## SrTcO3 in Cmc2_1
HSE06 hybrid DFT results
theoretical min. direct gap: 2.78 eV

## MnWO3(SeO4) in C2/m
r2SCAN+U+rVV10 results
theoretical min. direct gap: 0.61 eV

## As2O3 in Pna2_1
HSE06+D3 results
theoretical min. direct gap: 5.32 eV
volumetric mass density: 4.13 g/cm3
signed distance to the hull of all other phases (positive above): 11 meV atom⁻¹
experiment: As2O3 (amorphous): density = 3.7026 g/cm³; As2O3 (monoclinic, P21/c): band gap = 4.0 eV

## LiBe4H5(BH4)4 in P-4
HSE06 hybrid DFT results
theoretical min. direct gap: 6.45 eV
volumetric mass density: 0.53 g/cm3
signed distance to the hull of all other phases (positive above): 6 meV atom⁻¹

## BiRuO5 in P1
r2SCAN+rVV10 results
theoretical min. direct gap: 0.57 eV

## Mn4SiTe2 in I4/mmm
HSE06 hybrid DFT results
theoretical min. direct gap: 1.12 eV

## CrNbO5 in P-1
r2SCAN+U+rVV10 results
theoretical min. direct gap: 1.15 eV

## NaIn4Ru3O14 in C2
HSE06 hybrid DFT results
theoretical min. direct gap: 2.04 eV

## Y2MgSnO6 in P2_1/c, spin polarization neglected
r2SCAN+U+rVV10 results
theoretical min. direct gap: 3.89 eV

## ZrOSe in R-3m
HSE06 hybrid DFT results
theoretical min. direct gap: 2.32 eV
theoretical band gap in the presence of spin-orbit coupling: 1.95 eV

## MgZr(BO3)2 in P312
HSE06 hybrid DFT results
theoretical min. direct gap: 6.26 eV

## BaSrTc2O6 in I4/mmm
HSE06 hybrid DFT results
theoretical min. direct gap: 2.86 eV
volumetric mass density: 6.78 g/cm3
signed distance to the hull of all other phases (positive above): 9 meV atom⁻¹

## BiAlSe2F4 in P2_1
r2SCAN+rVV10 results
theoretical min. direct gap: 0.29 eV

## Ba4IrO6(O2) in P3_121
HSE06 hybrid DFT results
theoretical min. direct gap: 2.07 eV

## CaVO3F in Pnma
r2SCAN meta-GGA results
theoretical min. direct gap: 3.24 eV

## MnFeHfN3 in Cm
r2SCAN meta-GGA results
theoretical min. direct gap: 0.95 eV

## In3As4F9 in R-3m
HSE06 hybrid DFT results
theoretical min. direct gap: 0.74 eV
theoretical band gap in the presence of spin-orbit coupling: 0.65 eV

## Bi4IrO9 in R3
r2SCAN meta-GGA results
theoretical min. direct gap: 0.56 eV

## BiZn2Mn2GaTe4 in Imm2
HSE06 hybrid DFT results
theoretical min. direct gap: 1.56 eV

## AgCo2O4 in C2/m
HSE06 hybrid DFT results
theoretical min. direct gap: 0.43 eV
volumetric mass density: 6.85 g/cm3

## La2CuAlO6 in R32
r2SCAN+U results
theoretical min. direct gap: 1.20 eV

## KFe5O8 in P4_332
r2SCAN+U results
theoretical min. direct gap: 2.52 eV

## SmAlSF4 in P21/c
r2SCAN+rVV10 results
remark: 4f levels left out
theoretical min. direct gap: 3.24 eV

## BaCaB4C4 in P4/nbm
HSE06 hybrid DFT results
theoretical min. direct gap: 1.17 eV

## NiO in P63/mmc
HSE06 hybrid DFT results
theoretical min. direct gap: 4.50 eV
volumetric mass density: 6.76 g/cm3
experiment: NiO (Fm-3m): density = 6.72 g/cm³ (298 K); NiO (R-3m): band gap = 4.0 eV (powder, O K-edge x-ray emission and absorption)

## Be4BO4N in Cmc2_1
HSE06 hybrid DFT results
theoretical min. direct gap: 8.53 eV

## Mn3Te2Cl4 in Pnnm
HSE06+D3 results
theoretical min. direct gap: 1.82 eV
volumetric mass density: 4.36 g/cm3

## HgBe3O4 in Cm
r2SCAN+rVV10 results
theoretical min. direct gap: 1.79 eV

## Cs2ZnOF2 in Cmcm
HSE06 hybrid DFT results
theoretical min. direct gap: 3.71 eV
theoretical band gap in the presence of spin-orbit coupling: 3.71 eV

## TlTaO3 in P4mm
r2SCAN meta-GGA results
theoretical min. direct gap: 2.94 eV

## MgCdZnO3 in Cmc21
r2SCAN meta-GGA results
theoretical min. direct gap: 0.48 eV

## ZnSe in P4/nmm, spin polarization neglected
r2SCAN+rVV10 results
theoretical min. direct gap: 2.09 eV
experiment: ZnSe (cubic, F-43m): band gap = 2.8 eV